Simulation summary

formula & symmetry & system & method & result & experiment \\
\hline
Ga2AlSb3 & Imm2 & - & vdW-DF-C09 & calculated min. direct gap 0.342 eV & - \\
B1 lead telluride & - & P = 0.5 GPa & r2SCAN meta-GGA & atomic volume 34 Å^3/atom & PbTe (Fm-3m) at ambient pressure: volume 33.36 Å³/atom (120 K, diffraction) \\
B2 MgLi & Pm-3m & - & GGA-PBEsol & compression modulus 26 GPa & - \\
Al2LaLuO6 & R32 & biaxially strained by -1.2% in the (0001) plane & r2SCAN meta-GGA & length of lattice vector a 5.239 angstrom; c-axis length 12.94 angstrom; mass density 7.514 g/cc; average distance from each atom to its closest neighbor 1.966 angstrom; shortest center-to-vertex distance in the O coordination polyhedron 1.872 angstrom; maximum distance from O to its first-shell neighbors 1.899 angstrom & - \\